{"formula": "Ag3Zn", "sg": "Pm-3m", "xc": "DFT-LDA", "electronic DOS in a window of about ±0.2 eV centered on the Fermi energy [states/eV per atom]": 0.266, "average electron speed at the Fermi level [10⁵ m/s]": 12.24}
{"formula": "ReBiO4", "sg": "Cmcm, orthorhombic", "case": "-3% strain applied along the [001] axis", "xc": "DFT (PBE)", "electronic DOS in a window of about ±0.4 eV centered on the Fermi energy [states/eV per atom]": 0.226}
{"formula": "MnBiS2Cl", "sg": "C2/m, monoclinic", "xc": "BLYP+U", "net spin moment [μ_B/atom]": 1.00}
{"formula": "Fe9PtNi2", "sg": "P4/mmm, tetragonal", "xc": "EAM (force field)", "remark": "doubtful: it relaxed to a cell whose proportions differ from the given one's by over 8%", "polycrystalline shear modulus in the Voigt-Reuss-Hill approximation [GPa]": 73.91, "Hill-averaged Young's modulus [GPa]": 194.7, "stiffness matrix element C11 [GPa]": 316.0, "stiffness matrix element C12 [GPa]": 72.30, "stiffness matrix element C13 [GPa]": 152.3, "stiffness matrix element C33 [GPa]": 213.6}
{"formula": "TiNb2CN2", "sg": "P-6m2", "xc": "DFT (PBEsol)", "volume per atom [Å³ per atom]": 10.5}
{"formula": "half-Heusler TiNiSn", "sg": "F-43m, cubic", "xc": "GW (G0W0@PBE)", "calculated smallest valence-to-conduction band gap at the same k-point [eV]": 1.581}
{"formula": "HfPtS4", "sg": "P2/m, monoclinic", "case": "+0.75% isotropic strain within the (100) plane", "xc": "PBE+D3(BJ)", "a-axis lattice constant [Å]": 5.586, "b lattice parameter [Å]": 3.623, "lattice parameter c [Å]": 5.927, "mass per unit volume [g/cm3]": 6.952, "mean nearest-neighbour distance [Å]": 2.449, "shortest Pt nearest-neighbour distance [Å]": 2.423}
{"formula": "Sn2GeSeTe2", "sg": "P3m1, trigonal", "xc": "DFT (PBE)", "polycrystalline shear modulus in the Voigt-Reuss-Hill approximation [GPa]": 18.70, "Hill-averaged Young's modulus [GPa]": 46.58, "stiffness matrix element C11 [GPa]": 75.64, "stiffness matrix element C12 [GPa]": 18.89, "stiffness matrix element C13 [GPa]": 19.08}
{"formula": "rock-salt AlAs", "xc": "DFT (PBE)", "K_0 [GPa]": 82, "experimental value": "AlAs (cubic, F-43m): bulk modulus = 78 GPa"}
{"formula": "ordered Si1.5Ge0.5C", "sg": "I-4m2, tetragonal", "case": "-4.5% isotropic strain within the (001) plane", "xc": "DFT-LDA", "remark": "doubtful", "strain energy E_s [meV/atom]": 41.07}
{"formula": "ordered MgS0.5Se0.5", "sg": "P-4m2, tetragonal", "case": "-2% isotropic strain within the (001) plane", "xc": "DFT (PBEsol)", "calculated smallest valence-to-conduction band gap at the same k-point [eV]": 2.688}
{"formula": "Ti2CS2", "sg": "I4/mmm, tetragonal", "case": "+0.5% isotropic strain within the (001) plane", "xc": "PBE+D3(BJ)", "strain energy E_s [meV/atom]": 0.928, "mean in-plane stress (negative in compression) [GPa]": 1.764}
{"formula": "GaAl3As4", "sg": "Pm", "case": "+1.5% shear strain between [001] and [100]", "xc": "DFT (PBE)", "directionally averaged hole effective mass (harmonic mean) [m_0]": 0.209, "strain energy E_s [meV/atom]": 0.527, "shear stress τ [GPa]": 0.478}
{"formula": "HgAgO", "sg": "F-43m, cubic", "xc": "DFT (r2SCAN)", "remark": "without LO-TO splitting", "ω_max(Γ) [cm^-1]": 154}
{"formula": "BaZrTi2O7", "sg": "Imma, orthorhombic", "xc": "DFT (r2SCAN)", "conduction-band effective mass [m_0]": 0.89}
{"formula": "Ru3Rh2Al5", "sg": "P4/mmm", "case": "+2% biaxial strain in the (100) plane", "xc": "DFT (r2SCAN)", "remark": "doubtful: the k-mesh, or the interpolation on it, may be too coarse", "D(E_F) [states/eV per atom]": 0.504}
{"formula": "RuCoNi2Ge4", "sg": "Pm, monoclinic", "xc": "DFT (PBEsol)", "electronic DOS in a window of about ±0.4 eV centered on the Fermi energy [states/eV per atom]": 0.426}
{"formula": "WSnS2Te2", "sg": "Imm2, orthorhombic", "case": "+1% isotropic strain within the (100) plane", "xc": "DFT (PBEsol)", "electronic DOS in a window of about ±0.4 eV centered on the Fermi energy [states/eV per atom]": 0.449, "strain energy E_s [meV/atom]": 0.565, "mean in-plane stress (negative in compression) [GPa]": 0.382}
{"formula": "ordered Sn1.5Ge0.5C", "sg": "P3m1, trigonal", "case": "at 2 GPa", "xc": "PET-OMat-S (machine-learned potential)", "volume per atom [Å³ per atom]": 19.8}
{"formula": "LiIrAl2", "sg": "Fm-3m, cubic", "xc": "PET-OMat-S (machine-learned potential)", "ΔH_f [eV per atom]": -0.74}
{"formula": "wurtzite InN", "sg": "P6_3mc, hexagonal", "xc": "DFT (PBEsol)", "remark": "without LO-TO splitting", "ω_max(Γ) [cm^-1]": 561, "experimental value": "InN (F-43m): highest zone-centre phonon = 457 cm⁻¹ (film, Raman scattering)"}
{"formula": "zinc-blende ZnTe", "xc": "DFT (PBE)", "remark": "without LO-TO splitting", "ω_max(Γ) [cm^-1]": 173, "experimental value": "highest zone-centre phonon = 177 cm⁻¹ (zinc blende, single crystal, 300 K, off-resonance Raman)"}
{"formula": "SnSSe", "sg": "P2/m", "case": "+2% uniaxial strain along [001]", "xc": "PBEsol+D3(BJ)", "calculated E_g [eV]": 0.51, "experimental value": "SnSSe (alloy, P-3m1): band gap = 1.59 eV (nanostructure, diffuse reflectance)"}
{"formula": "ScIn2GaN4", "sg": "Cmmm, orthorhombic", "case": "-1.2% isotropic strain within the (001) plane", "xc": "DFT (PBE)", "strain energy E_s [meV/atom]": 3.285, "mean in-plane stress (negative in compression) [GPa]": -3.629}
{"formula": "In", "sg": "Im-3m", "xc": "RPBE", "volume per atom [Å³ per atom]": 29.7, "experimental value": "In (I4/mmm): volume = 25.49 Å³/atom (diffraction)"}
{"formula": "Pb2ZrHfO6", "sg": "P4/mmm, tetragonal", "case": "at the lattice parameters of Pb2ZrTiO6", "xc": "B3LYP", "calculated E_g [eV]": 3.99}
{"formula": "ordered Si0.5Ge0.5", "sg": "R-3m, rhombohedral", "case": "-0.5% isotropic strain within the (0001) plane", "xc": "PBE0@PBE", "calculated E_g [eV]": 1.53, "experimental value": "Si0.5Ge0.5 (alloy, amorphous): optical gap = 1.43 eV (film, hydrogenated a-Si,Ge:H, about 50 at.% Ge, magnetron sputtered, Tauc plot)"}
{"formula": "Rb2S3", "sg": "Cmc2_1, orthorhombic", "xc": "DFT (r2SCAN)", "conduction-band effective mass [m_0]": 0.64}
{"formula": "W2Ta2Se7Te", "sg": "Pm, monoclinic", "xc": "PBE+D3(BJ)", "ΔH_f [eV per atom]": -0.61}
{"formula": "calcite-type SrCO3", "sg": "R-3c", "case": "+1.5% uniaxial strain along [1-100]", "xc": "DFT (r2SCAN)", "remark": "doubtful", "directionally averaged hole effective mass (harmonic mean) [m_0]": 2.668}
{"formula": "GeBiInTe4", "case": "sheet", "xc": "DFT (r2SCAN)", "softest optical mode frequency at q = 0 (negative if unstable) [cm^-1]": -44.00}
{"formula": "Ba2Mn5Ge3O18", "sg": "P-6, hexagonal", "xc": "PBE+U", "maximum site-projected spin moment [μB]": 3.250}